{"formula": "MgCdGe2As4", "sg": "I-4", "case": "interstitial C", "xc": "the study of a defect (r²SCAN+rVV10, against HSE06's band edges)", "defect's formation energy in mid-gap, under the growth that favours it [eV]": 4.44, "interstitial's formation energy in mid-gap, from its element [eV]": 4.44}
{"formula": "Cd4Te2SeS", "sg": "No. 82", "xc": "HSE06 with spin-orbit coupling", "theoretical band gap [eV]": 1.37}
{"formula": "Cu16Fe7InSn8Se32", "sg": "No. 121", "xc": "r2SCAN", "bulk modulus [GPa]": 63}
{"formula": "hexagonal LaCl3", "sg": "P63/m", "xc": "r2SCAN", "density [g/cm³]": 3.77, "cohesive energy [eV/atom]": 4.75, "experiment": "density 3.82 g/cm³, cohesive energy 4.84 eV per atom (heats of formation)"}
{"formula": "La6Mg22Al", "sg": "Fm-3m", "case": "(110) surface", "xc": "r2SCAN", "remark": "on the La2Mg10Al side of (110), next to La", "barrier to splitting adsorbed H2 in r2SCAN [eV]": 0.09, "transition-state energy for splitting H2 in r2SCAN [eV]": -0.07}
{"formula": "NaLi16Tl15Zn16S32", "sg": "No. 1", "xc": "r²SCANh", "volume [Å³ per atom]": 20.9}
{"formula": "HgZn4S5", "sg": "No. 160", "xc": "HSE06", "complexity factor of the holes in HSE06": 1.7, "hole mass in HSE06, in the lightest direction [mₑ]": 1.09, "least vertical distance from the holes' band to the next, near its edge, in HSE06 [eV]": 0.03, "assured complexity factor of the holes in HSE06": 1.7, "assured density-of-states mass of the holes in HSE06 [mₑ]": 2.28}
{"formula": "Hg3CdSe4", "sg": "No. 31", "xc": "r²SCAN+rVV10", "elongation of the equilibrium shape": 1.41, "flatness of the equilibrium shape": 1.118, "share of the equilibrium shape on its main form of face [%]": 38, "mean surface energy of the equilibrium shape [J/m²]": 0.32, "formation energy of a 5 nm particle [eV per atom]": -0.271, "sphericity of the equilibrium shape": 0.92}
{"formula": "KAc5Se8", "sg": "I-4", "xc": "r²SCAN+rVV10", "theoretical band gap [eV]": 2.43}
{"formula": "ZrTa5C6 (10-1) surface", "sg": "No. 12", "xc": "r2SCAN", "surface energy [J/m²]": 1.73}
{"formula": "BiSc3Te2", "sg": "No. 71", "xc": "PBEsol", "mean surface energy of the equilibrium shape [J/m²]": 0.435, "flatness of the equilibrium shape": 1, "elongation of the equilibrium shape": 1.01, "sphericity of the equilibrium shape": 0.81, "formation energy of a 5 nm particle [eV per atom]": -0.931}
{"formula": "AgMn6(P3O10)(P2O7)2", "sg": "No. 11", "xc": "r²SCAN+U", "remark": "the magnetic order is undecided", "magnetic moment [μB per atom]": 0.13}
{"formula": "CeMg3Pt2", "sg": "No. 26", "xc": "r2SCAN", "volume [Å³ per atom]": 20.6}
{"formula": "low clinoenstatite MgSiO3", "xc": "r2SCAN", "formation energy [eV per atom]": -3.07, "experiment": "formation enthalpy -1545 kJ/mol (clinoenstatite, 298.15 K)"}
{"formula": "Bi2MoO6", "sg": "Cmce", "xc": "r2SCAN", "volume [Å³ per atom]": 13.4, "experiment": "Bi2MoO6 (Pca21): volume 13.62 Å³/atom (diffraction)"}
{"formula": "CaAg8Zn4", "sg": "No. 139", "xc": "PBEsol", "formation energy [eV per atom]": -0.16}
{"formula": "YCoAsO", "sg": "P4/nmm", "xc": "r2SCAN", "shear modulus [GPa]": 56, "Young's modulus [GPa]": 143}
{"formula": "DyCdIn", "sg": "No. 189", "xc": "r2SCAN", "formation energy [eV per atom]": -0.53}
{"formula": "Mn2FeIr", "sg": "No. 216", "xc": "r2SCAN", "largest atomic moment [μB]": 3.75, "magnetisation [T]": 0.64, "size of the spin polarisation at Fermi level [%]": 62, "lead of parallel spins over the best other order [meV per magnetic atom]": -170}
{"formula": "NaSb (100) surface", "sg": "No. 14", "xc": "r²SCAN+rVV10", "surface energy [J/m²]": 0.26}
{"formula": "Ag2In2GeSe6", "sg": "No. 9", "xc": "r2SCAN", "magnetic moment [μB per atom]": 0.00}
{"formula": "Zr3Nb2Ga3 (10-12) surface", "sg": "No. 193", "xc": "r2SCAN", "surface energy [J/m²]": 2.13}
{"formula": "V2O3(OH)2", "sg": "No. 12", "xc": "r²SCAN+U+rVV10", "theoretical band gap [eV]": 0.81, "experiment": "V2O3(OH)2 (C2/m): optical gap 1.2 eV (nanostructure, absorption onset from reflectance)"}
{"formula": "CdBeS2", "sg": "No. 33", "xc": "HSE06", "magnetic moment [μB per atom]": 0.00}